Calculated properties

| compound | space group | case | measured | theory | remark | result |
|---|---|---|---|---|---|---|
| Y8CTe3S3 | R-3m | P substituting for S, 1 in 6 | - | r²SCAN | - | substitution energy E_sub 0.67 eV |
| CaIr₂Si | I4₁/amd | - | - | PBEsol | - | D(E) averaged from about 0.4 eV below to about 0.4 eV above EF 0.479 states/eV per atom |
| B-V₂O₅ | C2/c | C_O (site 1 of 3), 10% C | undoped V2O5 (orthorhombic Pmmn): optical gap 2.08 eV (powder, 300 K, UV-vis diffuse reflectance) | HSE06 | - | calculated widest band gap in the vicinity of the Fermi level 1.133 eV; calculated energy gap between occupied and unoccupied states 1.133 eV; net magnetic moment of the simulation cell (spin only) 2 μ_B |
| Li₂CrO₂F | P3̄m1 | Oᵢ×, 24-atom cell | - | WC | not the ground state | calculated widest band gap in the vicinity of the Fermi level 0.969 eV; calculated energy gap between occupied and unoccupied states 0.969 eV |
| La₃Bi₂Te(112̄0) slab | P3̄m1 | 6.9 Å film | - | HSE06 | doubtful: it includes the strain energy of another functional's geometry | surface energy per unit area 0.90 J m-2 |
| TiAgAl2 | I-4m2 | - | - | MACE-MPA-0 (machine-learned potential) | - | formation enthalpy -0.20 eV atom⁻¹ |
| FeRhNi₆ | P6̄m2 | V_Ni× (site 2 of 2), 24-atom cell, from the pure elements | - | PBEsol | - | E_f 1.65 eV |
| Cr₂O₃ | - | (010) slab, about 8 Å thick, with V for the outermost Cr | - | r²SCAN | - | workfunction 4.32 eV |
| TiTa2NbC4 | P4/mmm | (110) surface, 11.0 Å film | - | r²SCAN | - | D(E) averaged from about 0.2 eV below to about 0.2 eV above EF 0.388 states/eV per atom |
| PdPtSn₂S₈ | P1̄ | - | - | TASK | - | hole conductivity effective mass (directional harmonic mean) 0.712 m₀ |
| TaAu₄ | I4/mmm | Nb_Ta, 1 in 5 | - | r²SCAN | - | length of lattice vector a 2.927 Å; length of lattice vector c 20.41 Å; ⟨dNN⟩ (dopant site, 12-fold coordination) 2.883 Å; relative variation of the volume per atom 0.039 % |
| K₂MgZrSe₂S₂ | P2/m | - | - | PBEsol | doubtful | orientationally averaged electronic relative permittivity εr,∞ 6.371; mean long-wavelength refractive index 2.524 |
| NbWMo4 | Cmm2 | - | - | r²SCAN+SOC | - | D(E) averaged from about 0.2 eV below to about 0.2 eV above EF 0.472 states/eV per atom |
| Hf₄GeC₂S | P6̄m2 | Hfᵢ×, 32-atom cell | - | HSE06 | - | D(E) averaged from about 0.4 eV below to about 0.4 eV above EF 0.285 states/eV per atom |
| Hf2Nb4C3 | C2/m | - | - | PBEsol | - | polycrystalline longitudinal elastic wave velocity vl 5.899 km/s; transverse sound velocity vt of the polycrystalline aggregate 3.256 km/s; Debye temperature ΘD from the average sound velocity 443.7 K |
| MgLaNiAl | - | (110) slab, about 8 Å thick (on the ordered crystal's own axes) | - | PBEsol | - | workfunction 4.02 eV |
| SrLaPt₂P₂(112̄0) slab | P3̄m1 | 6.2 Å film | - | r²SCAN | - | surface energy per unit area 1.22 J m-2 |
| alpha-SrSiO3 | C2/c | Ag substituting for Sr (site 2 of 2), 1 in 6 | - | HSE06 | - | substitution energy E_sub 8.39 eV |
| TiNbZn₄ | F4̄3m | V_Nb×, 24-atom cell, from the pure elements | - | PBEsol | - | E_f 1.90 eV |
| MnCO3 | P2/c | Ge substituting for C, 1 in 6 | - | PBEsol | not the ground state | substitution energy E_sub 0.96 eV |
| MnPd₁₄Cu | P4/mmm | V_Pd× (site 2 of 5), 32-atom cell | - | r²SCAN+rVV10 | - | D(E) averaged from about 0.4 eV below to about 0.4 eV above EF 1.074 states/eV per atom; spin polarization near EF -16.20 %; net magnetic moment of the simulation cell (spin only) 16.31 μ_B; max. atomic spin moment ms 4.268 μ_B |
| ordered Ga₀.₆Al₀.₄P₀.₆Sb₀.₄ | R3m | Ge_Al (next to 4 P), 25% Ge | - | vdW-DF3-opt2 | - | D(E) averaged from about 0.4 eV below to about 0.4 eV above EF 0.109 states/eV per atom |
| Zr2PdAl2 | P4/mbm | - | - | EAM (force field) | doubtful: the cell is unstable against strain in DFT | single-crystal elastic constant C11 -117.9 GPa; single-crystal elastic constant C12 327.1 GPa; single-crystal elastic constant C13 100.6 GPa; single-crystal elastic constant C33 116.0 GPa; single-crystal elastic constant C44 29.79 GPa |
| ScCu₈Sn₃ | P3m1 | V_Sn× (next to 12 Cu and 4 Sn), 36-atom cell | - | r²SCAN | - | D(E) averaged from about 0.4 eV below to about 0.4 eV above EF 0.338 states/eV per atom |
| ordered In₀.₁₂₅Al₀.₈₇₅As | Pmm2 | V_As× (site 2 of 6), 32-atom cell | - | PBEsol | doubtful | net magnetic moment of the simulation cell (spin only) 0.927 μ_B |
| TlLaCu₂Cl₆ | R3̄ | - | - | PET-MAD-S 1.6 (machine-learned potential) | - | mean atomic volume 30.7 Å³/atom |
| HfTaNb(112̄0) slab | P3m1 | 4.7 Å film | - | PBEsol | - | workfunction 4.42 eV |
| MgSeO₄ | Pnma | Au_Mg, 1 in 8 | - | r²SCAN | - | net magnetic moment of the simulation cell (spin only) 1 μ_B; max. atomic spin moment ms 0.566 μ_B |
| BaPdGe3 | I4mm | - | - | r²SCAN+SOC | - | D(E) averaged from about 0.2 eV below to about 0.2 eV above EF 0.363 states/eV per atom |
| Ti₄TaAl₅(110) slab | P4/mmm | 4.0 Å film | - | r²SCAN | - | calculated bandgap energy 0.00 eV |
| Ca₂SnS₃O | Pmc2₁ | - | - | PBEsol | - | formation enthalpy -1.56 eV atom⁻¹ |
| MgSc₃Au₂(110) slab | P4/mmm | 9.7 Å film | - | optB88-vdW | - | calculated bandgap energy 0.00 eV |